First-principles data

CdCl$_{6}$Ni$_{2}$, sheet by DFT (PBE) => largest spin moment on one atom 1.473 μB
MnCO3 in R-3c, on the lattice of ZnCO3 by PBEsol+U => largest spin moment on one atom 4.615 μB [experiment: unstrained MnCO3 (calcite, R-3c): ordered moment 5 μB (for Mn)]
cubic O$_{3}$SrV in Pm$\bar{3}$m, No. 221 by revTPSS (remark: doubtful) => largest spin moment on one atom 0.332 μB
LiNbO3-type MnO$_{3}$Ti by r2SCAN meta-GGA => largest spin moment on one atom 4.431 μB [experiment: ordered moment 3.9 μB (for Mn, 2 K, neutron diffraction)]
rhombohedral FeNiO$_{6}$Ti$_{2}$ in R3, No. 146, biaxially strained by -2% in the (0001) plane by DFT (PBE) => largest spin moment on one atom 3.655 μB, energy relative to the unstrained cell 11.46 meV/atom, mean in-plane stress, positive in tension -6.257 GPa
orthorhombic FeO$_{4}$Sb in Cmmm, No. 65, ε_[010] = -1.2%, uniaxial by HSE06 hybrid DFT => largest spin moment on one atom 4.077 μB
orthorhombic HfO$_{8}$VZr$_{2}$ in Amm2, No. 38 by HSE06 hybrid DFT => largest spin moment on one atom 1.019 μB
rhombohedral Ca$_{4}$CrO$_{12}$Re$_{2}$ in R$\bar{3}$m, No. 166 by PBE+U => largest spin moment on one atom 2.730 μB
CdCo2As2O8 in Fddd by r2SCAN meta-GGA => largest spin moment on one atom 2.670 μB
Y2CoAsO7 in Imma by r2SCAN meta-GGA => largest spin moment on one atom 2.990 μB
tetragonal CrIrO$_{6}$Sr$_{2}$ in P4/mmm, No. 123 by r2SCAN meta-GGA => largest spin moment on one atom 2.560 μB
monoclinic F$_{14}$Li$_{2}$MnZr$_{2}$ in C2/m, No. 12 by r2SCAN meta-GGA => largest spin moment on one atom 2.930 μB
hexagonal BiMn$_{6}$Sn in P$\bar{6}$m2, No. 187, biaxially strained by -3% in the (11$\bar{2}$0) plane by r2SCAN meta-GGA => largest spin moment on one atom 2.592 μB
rhombohedral FeNaO$_{6}$Y$_{2}$ in R$\bar{3}$, No. 148 by WC+U => largest spin moment on one atom 2.923 μB
Sr2RuSnO6 in I4/m, at 5 GPa by HSEsol => largest spin moment on one atom 1.178 μB
tetragonal Cr$_{2}$MnO$_{4}$ in I4$_{1}$/amd, No. 141 by PBE+U => largest spin moment on one atom 4.570 μB
hexagonal Fe$_{3}$GeOS$_{4}$ in P$\bar{6}$m2, No. 187, biaxially strained by +2.4% in the (0001) plane by HSE06 hybrid DFT => largest spin moment on one atom 3.608 μB
orthorhombic LaMn$_{2}$Rh in Ama2, No. 40 by DFT (PBE) => largest spin moment on one atom 3.310 μB
trigonal Ba$_{3}$Ge$_{5}$MnO$_{14}$ in P321, No. 150 by r2SCAN meta-GGA => largest spin moment on one atom 4.540 μB
rhombohedral CrGaO$_{3}$ in R3c, No. 161 by DFT-LDA => largest spin moment on one atom 2.627 μB
orthorhombic F$_{7}$KNi$_{2}$Zn in Imma, No. 74 by PBE+U => largest spin moment on one atom 1.840 μB
monoclinic FeNaO$_{2}$ in C2/m, No. 12, biaxially strained by +2.4% in the (100) plane by PW91+U => largest spin moment on one atom 4.183 μB [experiment: unstrained FeNaO2 (β, Pna21): ordered moment 4.2 μB (for Fe, 290 K)]
tetragonal AgBiFe$_{2}$O$_{4}$ in P4/nmm, No. 129 by r2SCAN meta-GGA => largest spin moment on one atom 3.600 μB
trigonal CdMnSSe in P3m1, No. 156, spins antiparallel between neighbouring (0001) planes by HSE06 hybrid DFT => largest spin moment on one atom 4.325 μB